Calculated properties

- rubidium indium iodide (RbIn3I4) (Cmmm, no. 65): SevenNet-0 (machine-learned potential) volume 48 Å^3/atom
- scandium nickel germanide (Sc2Ni2Ge3) (Cmcm, no. 63), (001)-plane biaxial strain: -1%: GGA-PBEsol volume 15 Å^3/atom
- strontium cadmium oxide (Sr3Cd2O5) (Immm, no. 71): MACE-MPA-0 (machine-learned potential) volume 17 Å^3/atom
- NdSb2O4Cl (P4/mmm, no. 123): N12 volume 16 Å^3/atom
- CCl4 (tetrachloromethane) (C2/c, no. 15): PET-OMat-S+D3(BJ) (machine-learned potential) volume 26 Å^3/atom
- Pd4NiCuGa2 (P4/mmm): r²SCAN volume 14 Å^3/atom
- Zr5S4 (I4/m), -0.75% biaxial strain in the (001) plane: GGA-PBEsol volume 20 Å^3/atom
- Co2NiAg3 intermetallic (P3m1, no. 156), (0001)-plane biaxial strain: +1%: EAM (force field) volume 14 Å^3/atom
- MnFe3Co3Pt intermetallic (P4mm, no. 99): GGA-PBEsol (remark: not the ground state) volume 12 Å^3/atom
- Eu2STe (P4/mmm), +3% uniaxial strain along [100]: r²SCAN volume 31 Å^3/atom
- TaGa2SbO8 (Cmmm, no. 65): r²SCAN volume 11 Å^3/atom
- 2H-LiTaS2 (P63/mmc): r²SCAN volume 16 Å^3/atom
- ordered Cs0.5Rb1.5PdH4 (P-4, no. 81), at 2 GPa: r²SCAN volume 20 Å^3/atom
- ordered Pb3Cd2Se2Te0.5S2.5 (Pm, no. 6): SevenNet-0 (machine-learned potential) volume 27 Å^3/atom
- Rh2Cu7 (Fmmm): r²SCAN volume 12 Å^3/atom
- Mn6Zn7 intermetallic (R-3m, no. 166): GGA-PBEsol (remark: not the ground state; doubtful: the run may have ended in a false, metastable or unconverged electronic or spin state) volume 13 Å^3/atom
- ordered PbMg0.5Zn0.5Se2 (Pmmm, no. 47): GGA-PBEsol volume 24 Å^3/atom
- AlGa3Te3Se (Cm): HSE06+D3 volume 30 Å^3/atom
- beta-HgS (F-43m), -2.4% uniaxial strain along [111]: r2SCAN-L volume 27 Å^3/atom; vs expt.: unstrained HgS (F-43m): volume = 25.05 Å³/atom (diffraction)
- Al3PAs2 (P-3m1, no. 164): rVV10 volume 18 Å^3/atom
- ZnAg2SiSSe3 (Cm, no. 8), (001)-plane biaxial strain: +2.4%: PET-OMAD-S (machine-learned potential) volume 23 Å^3/atom
- indium gallium aluminum nitride (InGa3Al2N6) (R3, no. 146), (11-20)-plane biaxial strain: -1%: r²SCAN volume 12 Å^3/atom
- Sr2GeO2Te2 (C2/m, no. 12): r²SCAN volume 23 Å^3/atom
- ordered Mn2HgS2.5Se0.5 (P3m1, no. 156): r²SCAN volume 24 Å^3/atom